With PBE, we obtain for Mg2CdZnO4 (P3m1, No. 156) a hole mass (harmonic mean over directions) of 1.114 m_e. Calculations on Na2Cl3 (R-3c) with PBEsol (remark: doubtful: it includes the strain energy of another functional's geometry) yield a formation energy of -1.22 eV/atom. Calculations on WZr3Si2Ge2 (Pm, No. 6) (constrained to the WTi3Si2Ge2 lattice) with PBEsol yield a density of states within about 0.2 eV of the Fermi level of 0.552 states/eV per atom. Calculations on a sheet of WTe2 (+1.6% uniaxial strain in its plane, at right angles to a shortest lattice vector) with PBE (remark: without LO-TO splitting) yield a highest zone-center phonon frequency of 235 cm-1. Calculations on Hf4Nb (P-3m1) with LDA yield a volume of 20.3 Å³/atom. Calculations on Ga4PAs2Sb (I-42m, No. 121) (constrained to the In4PAs2Sb lattice) with PET-OMAD-S (machine-learned potential) yield a lowest optical phonon at the zone centre (negative if imaginary) of 79.67 cm⁻¹. With PBE, we obtain for Fe2RhNi (P4/mmm, No. 123) (+0.75% strain applied along the [001] axis) a volume of 12.6 Å³/atom. Calculations on a sheet of W3S4Se2 (+3% biaxial strain in its plane) with HSE06 (remark: doubtful) yield an electron affinity of 3.81 eV. Calculations on InAl5N6 (P3m1, No. 156) with r2SCAN yield a mean electron effective mass of 0.43 m_e. Calculations on LiAgF2 (R-3m, No. 166) with PBE+D3(BJ) yield a computed smallest direct gap of 3.042 eV. With rev-vdW-DF2, we obtain for SnS (P6_3mc, No. 186) (remark: doubtful) a volume of 26.3 Å³/atom. When SnS (Pnma) is measured, the volume is 24.54 Å³/atom (diffraction). Calculations on ordered Sn0.5Ge0.25Si0.25 (R3m, No. 160) with r2SCAN (remark: doubtful: it includes the strain energy of another functional's geometry) yield a formation energy of 0.10 eV/atom. Calculations on MnNiTi2O6 (R3, No. 146) (+1.12% [11-20]/[0001] shear strain) with PBE yield a mean distance to the nearest neighbour of 1.923 Å, a shortest distance from Ni to its first shell of neighbours of 2.068 Å and a longest distance from Ni to its first shell of neighbours of 2.136 Å. With PET-OMat-S (machine-learned potential), we obtain for MgZnSe2 (R-3m) (+1% uniaxial strain along [0001]) (remark: without LO-TO splitting) a highest zone-center phonon frequency of 251 cm-1. With optB88-vdW, we obtain for ZrWMo2S8 (Pmm2) (+2% uniaxial strain along [100], other dimensions held) a computed band gap of 0.00 eV. With MACE-MPA-0 (machine-learned potential), we obtain for GdGa3B4O12 (R32) a volume of 10.0 Å³/atom.